Calculated properties

Crystal, Symmetry, Case, Functional, Result, measured
CdCr4MnSe8, F-43m, -, r²SCAN, maximum on-site magnetic moment 4.27 Bohr magnetons; saturation magnetic polarisation Js 0.64 T; magnetic energy difference ΔE = E_other − EFM (lowest-energy other order) 17 meV per magnetic atom, -
In3Lu, Pm-3m, -, r²SCAN, volumetric mass density 9.09 g/cm^3; energy relative to competing phases -66 meV per atom; atomization energy per atom 3.30 eV/atom; DOS at the Fermi level 0.48 per eV per atom, -
H4OSi, Cc, -, r2SCAN+D4, V/N 11.0 Å^3/atom, -
As7K3, R3, -, "HSE06, on r2SCAN's cells", HSE06 gap pressure coefficient ∂Eg/∂p -26.4 meV per GPa, -
K3TlAc4Se8, C2/m, -, r2SCAN+rVV10, net magnetization 0.00 μB per atom, -
BaCu2GeS4, I222, -, r2SCAN+rVV10, net magnetization 0.00 μB per atom, -
CuKNiO3, C2/c, -, r²SCAN, theoretical direct gap Eg^dir 0.55 eV, -
ThCl4, I422, -, r2SCAN+rVV10, volumetric mass density 4.95 g/cm^3; energy relative to competing phases 117 meV per atom; atomization energy per atom 4.79 eV/atom, "ThCl4 (I41/amd): cohesive energy 4.75 eV per atom (heats of formation); ThCl4 (tetragonal, I41/amd): density 4.59 g/cm³"
F6HfHg, P-6, -, r2SCAN+rVV10, volumetric mass density 8.04 g/cm^3; energy relative to competing phases 36 meV per atom; atomization energy per atom 4.75 eV/atom, -
Ga6IrPt6Sc4, Im-3m, -, r²SCAN, volumetric mass density 11.73 g/cm^3; atomization energy per atom 5.44 eV/atom; DOS at the Fermi level 0.474 per eV per atom, -
Li3O4Sb, P2/c, -, HSE, theoretical Eg 5.19 eV, -
hexagonal H3O3Y, -, -, r2SCAN+rVV10, V/N 8.5 Å^3/atom, volume 8.59 Å³/atom (diffraction)
BaBeSi2Te6, P1, -, HSEsol, theoretical direct gap Eg^dir 1.69 eV; volumetric mass density 5.05 g/cm^3, -
F3H2NZn2, C2, -, r²SCAN, net magnetization 0.00 μB per atom, -
Ge3LaY, C222_1, -, r²SCAN, formation energy per atom -0.83 eV/atom, -
AgEuPt4, F-43m, -, r²SCAN, bulk modulus K 165 GPa, -
BeCrN2, R3m, -, HSE, theoretical direct gap Eg^dir 1.89 eV, -
BrClF2Pb2, P4/nmm, no spin, r²SCAN, V/N 21.5 Å^3/atom, -
Co2Na2O5, Ccc2, -, r2SCAN+rVV10, formation energy per atom -1.28 eV/atom, -
Li3O4U, I4/mmm, -, GGA-PBE, maximum on-site magnetic moment 0.80 Bohr magnetons; saturation magnetic polarisation Js 0.00 T; magnetic energy difference ΔE = E_other − EFM (lowest-energy other order) -2 meV per magnetic atom, -
CsHgInF6, Pmmm, -, r2SCAN+rVV10, net magnetization 0.00 μB per atom, -
Ga2GeMg3Yb3, P-62m, -, r²SCAN, volumetric mass density 6.52 g/cm^3; energy relative to competing phases 15 meV per atom; atomization energy per atom 2.82 eV/atom; DOS at the Fermi level 0.94 per eV per atom, -
CuF6LiNi, R-3, transition: Curie, "PBE force theorem, Monte Carlo", Curie temperature from the magnetic force theorem 370 K, -
Ba2Cu3O4Br2, I4/mmm, -, r2SCAN+rVV10, volumetric mass density 5.15 g/cm^3; atomization energy per atom 4.52 eV/atom, -
HgTi2N2Cl4, C2/c, -, HSE, theoretical direct gap Eg^dir 1.59 eV, -
Cs2NaLuCl6 double perovskite, Fm-3m, -, PBE0, V/N 31.2 Å^3/atom, -
Au2CsF7, C2/c, -, HSE, theoretical direct gap Eg^dir 4.06 eV, -
Cl2F5In2Rb, I4/mmm, -, r2SCAN+rVV10, shear modulus μ 16 GPa; elastic modulus (E) 39 GPa, -
F13Fe4, Cm, -, r2SCAN+U, V/N 13.1 Å^3/atom, -
HNiPd, P4/mmm, -, r²SCAN, maximum on-site magnetic moment 0.66 Bohr magnetons; saturation magnetic polarisation Js 0.29 T; absolute spin polarisation at the Fermi level 74 %; magnetic energy difference ΔE = E_other − EFM (lowest-energy other order) 4 meV per magnetic atom, -
Ba5Mn2O9, Imm2, -, r2SCAN+U, theoretical direct gap Eg^dir 2.22 eV, -
KLaNb2O7, Amm2, -, r²SCAN, net magnetization 0.00 μB per atom, -